Task: estimate the optB88-vdW result for C5H13Cl3N2Cd (P21) (remark: doubtful: it includes the strain energy of another functional's geometry).
Answer: E_form -0.5 eV per atom

Q: What does r²SCAN give for Mg2ZnHg9S6Te6 (Cm)?
A: The E_form is -0.4 eV per atom.

Task: estimate the MACE-MPA-0 (machine-learned potential) result for SnSi4C (P3m1) (remark: doubtful: it includes the strain energy of another functional's geometry).
Answer: E_form 0.3 eV per atom

Q: What does HSE give for HfZr4Zn (P4/mmm) (remark: doubtful: it includes the strain energy of another functional's geometry)?
A: The E_form is 0.0 eV per atom.

Task: estimate the rVV10 result for C2H6N10O2 (P-1).
Answer: E_form 0.0 eV per atom
When it is measured, the formation enthalpy is 425.7 kJ/mol (oxygen bomb combustion calorimetry).

Task: estimate the SevenNet-l3i5 (machine-learned potential) result for TiPtO4 (P2/m).
Answer: E_form -1.7 eV per atom

Task: estimate the GGA-PBEsol result for ScMn2B6 (Immm).
Answer: E_form -0.6 eV per atom

Q: What does vdW-DF-cx give for VZnHgGa (I4/mmm) (remark: doubtful: it includes the strain energy of another functional's geometry)?
A: The E_form is -0.2 eV per atom.